Crystal; Symmetry; System; Theory; Remark; Theoretical band gap Eg [eV]; lab value
AuGaSSe; #160; -; DFT (PBEsol); -; 0.0; -
K2AuBi; #216; at the lattice parameters of Hg2AuBi; DFT (r2SCAN); -; 0.0; -
zinc-blende Si0.5Ge0.5; -; +1.8% [110]/[001] shear strain; GFN1-xTB (tight binding); -; 0.3; Si0.5Ge0.5 (alloy, amorphous): optical gap = 1.43 eV (film, hydrogenated a-Si,Ge:H, about 50 at.% Ge, magnetron sputtered, Tauc plot)
TaWMoP3; #156; +4.5% [0001] uniaxial strain; DFT (PBE); -; 0.0; -
VFeC; P3m1; +0.8% uniaxial strain along [0001]; revPBE; -; 0.0; -
ordered Ga0.5Al0.5As; #156; -; GW (G0W0 from PBEsol); -; 1.5; -
mixed-valence perovskite CsAuBr3; -; -; rSCAN; -; 0.7; band gap = 1.6 eV (optical measurement)
CoCu; #129; -; SCAN; -; 0.0; -
Rb5PH2; #123; -; PBE+D3(BJ); -; 0.4; -
cubic BTO; #221; at the lattice parameters of PbTiO3; DFT (PBE); -; 1.9; unstrained BaTiO3 (Pm-3m): band gap = 3.41 eV (thermal gap from high-temperature equilibrium conductivity (above 600 C), conductivity minimum vs PO2)
GeSb2SeTe3; -; sheet; DFT-LDA; -; 0.3; -
BaSrMn2O6; P-6m2; -; DFT (r2SCAN); not the ground state; 1.3; -
rock-salt lead(II) selenide; #225; -; GW (G0W0 from PBE); -; 0.8; band gap = 0.27 eV (halite)
NbRuB; #189; uniaxial ε_[11-20] = +3%, ε⊥ = 0; DFT (PBE); -; 0.0; unstrained NbRuB (Pmma): band gap = 0 eV (a metal, no gap)
SnSSe; #8; -; HSE06@PBE; -; 1.1; SnSSe (alloy, P-3m1): band gap = 1.59 eV (nanostructure, diffuse reflectance)
InGaAlN3; P21; -; DFT (r2SCAN); -; 2.1; -